Computed values

## trigonal V₄CN₃ in P3m1, No. 156
DFT-LDA results
density of states within about 0.2 eV of the Fermi energy: 0.773 states/eV per atom

## tetragonal MnLaPS in P4/nmm, No. 129, 12 GPa
PW91 results
computed band gap: 0.00 eV

## SnGe2Te3 in P4/mmm, at 2 GPa
DFT (PBEsol) results
V/N: 26.7 A^3/atom

## cubic AlCuPt in F4̄3m, No. 216
PET-OMat-S (machine-learned potential) results
lowest optical phonon frequency at Γ (imaginary shown as negative): 157.1 cm-1

## tetragonal NbZrBa₂O₆ in P4/mmm, No. 123, +2% [100] uniaxial strain
DFT (PBE) results
density of states within about 0.2 eV of the Fermi energy: 0.233 states/eV per atom
elastic strain energy: 4.259 meV/atom
uniaxial stress (+ tensile, − compressive): 4.558 GPa

## rhombohedral AlGaP₂ in R3m, No. 160
MACE-MPA-0 (machine-learned potential) results
V/N: 20.8 A^3/atom

## YSc2In3N6 in P4mm, P4mm order with 40% unlike pairs
PET-OMAD-S (machine-learned potential) results
V/N: 12.4 A^3/atom

## trigonal InBPSb in P3m1, No. 156
DFT (PBE) results
V/N: 22.3 A^3/atom

## monoclinic AgAu₃Pd₂ in C2/m, No. 12
DFT (PBEsol) results
V/N: 16.0 A^3/atom

## tetragonal AuSe₃ in P4/mmm, No. 123
PBE+D3(BJ) results
E_form: 0.08 eV atom⁻¹

## trigonal Mg₄SeTe₃ in P3m1, No. 156, (0001) plane strained biaxially by -1%
PW91 results
V/N: 32.6 A^3/atom

## WMo3O12 in Pm, +1% uniaxial strain along [100]
rVV10 results
V/N: 12.9 A^3/atom

## ferroelectric NaNO₂, -0.8% [010] uniaxial strain
DFT (PBE) results
remark: without LO-TO splitting
highest Γ-point phonon frequency: 1290 cm-1
experiment: unstrained NaNO2 (Imm2): highest zone-centre phonon 1327 cm⁻¹ (powder, Raman)

## rhombohedral SnPbMg₂Li₄ in R3̄m, No. 166, +3% [0001] uniaxial strain
MACE-MPA-0 (machine-learned potential) results
elastic strain energy: 3.533 meV/atom
uniaxial stress (+ tensile, − compressive): 1.877 GPa

## Hf2VNiSi4 in Pm
LAK results
density of states within about 0.2 eV of the Fermi energy: 0.512 states/eV per atom

## monoclinic GaInSc₂Y₄N₈ in Cm, No. 8, -3.6% biaxial (001) strain at constant perpendicular cell length
DFT (PBEsol) results
average electron effective mass: 0.26 m_e

## GeSe, two-dimensional crystal, cell parameters taken from GeS
revPBE results
average electron effective mass: 0.20 m_e

## trigonal V₃Ta₂CN₄ in P3m1, No. 156, (101̄0) plane strained biaxially by -2.4%
DFT (PBE) results
V/N: 9.4 A^3/atom

## rhombohedral InScN₂ in R3̄m, No. 166, (101̄0) plane strained biaxially by +1%
MACE-MPA-0 (machine-learned potential) results
V/N: 12.3 A^3/atom

## hexagonal La₂O₃, (0001) plane strained biaxially by +3%
DFT (PBE) results
directionally averaged hole effective mass (harmonic mean): 1.641 m_e

## coesite (SiO2) in C2/c, -1.5% biaxial strain in the (001) plane
non-SCC DFTB (tight binding) results
remark: without LO-TO splitting
highest Γ-point phonon frequency: 1285 cm-1
experiment: unstrained SiO2 (rutile (stishovite), P42/mnm): highest zone-centre phonon 967 cm⁻¹ (Raman scattering)

## orthorhombic AlGaNSb in Pmm2, No. 25
r2SCAN meta-GGA results
E_form: -0.19 eV atom⁻¹

## WMoSSe3 in P3m1
GFN1-xTB (tight binding) results
remark: doubtful: it relaxed to a cell whose proportions differ from the given one's by over 8%
V/N: 18.7 A^3/atom

## rhombohedral BiFeO3 in R3c, +3.6% biaxial strain in the (0001) plane
DFT (PBEsol) results
a-axis lattice constant: 5.745 angstrom
c: 13.27 angstrom
density ρ: 8.218 g/cc
nearest-neighbor distance averaged over all atoms: 2.029 angstrom
distance from iron to the closest atom in its first coordination shell: 1.963 angstrom
maximum first-shell Fe–neighbour separation r_max: 2.158 angstrom
experiment: unstrained BiFeO3 (R3c): density 8.38 g/cm³ (bulk); unstrained BiFeO3 (rhombohedral perovskite, R3c): a = 5.574, c = 13.856 Å (powder, calcined at 840 C, multiphase sample, XRD Rietveld)